Calculated properties

## PbSrNa$_{2}$Br$_{6}$ (R3)
r²SCAN results
lattice constant a: 7.566 Å
lattice constant c: 20.35 Å
density: 4.050 g/cm³
mean distance to the nearest neighbour: 2.949 Å

## AlZnCsF$_{6}$ (P312)
r²SCAN results
lattice constant a: 5.190 Å
lattice constant c: 6.506 Å
density: 3.712 g/cm³
mean distance to the nearest neighbour: 1.971 Å

## AlCoSi (P2$_{1}$/m), at 3 GPa
r²SCAN results
lattice constant a: 4.517 Å
lattice constant b: 3.835 Å
lattice constant c: 4.807 Å
density: 4.801 g/cm³
mean distance to the nearest neighbour: 2.290 Å
shortest distance from Si to its first shell of neighbours: 2.238 Å

## Sr$_{2}$BaS$_{3}$ (Immm)
r²SCAN results
lattice constant a: 4.355 Å
lattice constant b: 6.194 Å
lattice constant c: 13.11 Å
density: 3.838 g/cm³
mean distance to the nearest neighbour: 3.035 Å

## La4Ni3O8 (I4/mmm)
r²SCAN results
lattice constant a: 3.949 Å
lattice constant c: 26.23 Å
density: 6.978 g/cm³
mean distance to the nearest neighbour: 2.149 Å
lab value: a = 3.97, c = 26.092 Å (single crystal, 295 K, synchrotron single-crystal XRD)

## InAuPd$_{2}$ (P4/mmm)
r²SCAN results
lattice constant a: 4.141 Å
lattice constant c: 3.878 Å
density: 13.10 g/cm³
mean distance to the nearest neighbour: 2.837 Å

## AlInPAs (Pmm2), -1.5% uniaxial strain along [001]
HSE results
lattice constant a: 4.102 Å
lattice constant b: 4.115 Å
lattice constant c: 11.41 Å
density: 4.271 g/cm³
mean distance to the nearest neighbour: 2.479 Å
shortest distance from As to its first shell of neighbours: 2.460 Å

## In5SnSb3Te (P1), -2.4% uniaxial strain along [010]
r²SCAN results
lattice constant a: 6.622 Å
lattice constant b: 7.870 Å
lattice constant c: 8.124 Å
density: 5.561 g/cm³
mean distance to the nearest neighbour: 2.811 Å
shortest distance from Sb to its first shell of neighbours: 2.814 Å

## Al$_{2}$In$_{3}$Sb$_{3}$As$_{2}$ (R3m), at 1.5 GPa
r²SCAN results
lattice constant a: 4.353 Å
lattice constant c: 53.58 Å
density: 5.175 g/cm³
mean distance to the nearest neighbour: 2.617 Å
mean distance from the Sb site to its 4 nearest neighbours: 2.721 Å

## NiB (I41/amd)
r²SCAN results
lattice constant a: 2.938 Å
lattice constant c: 14.66 Å
density: 7.295 g/cm³
mean distance to the nearest neighbour: 1.931 Å
lab value: NiB (CrB type, Cmcm): density = 7.13 g/cm³

## RuCuZn2 (P4/mmm)
r²SCAN results
lattice constant a: 3.953 Å
lattice constant c: 3.298 Å
density: 9.516 g/cm³
mean distance to the nearest neighbour: 2.574 Å

## SnPbAg$_{2}$S$_{2}$Se$_{2}$ (C2)
GGA-PBEsol results
lattice constant a: 10.58 Å
lattice constant b: 7.029 Å
lattice constant c: 6.878 Å
density: 6.412 g/cm³
mean distance to the nearest neighbour: 2.517 Å
β of the conventional cell: 129.4 °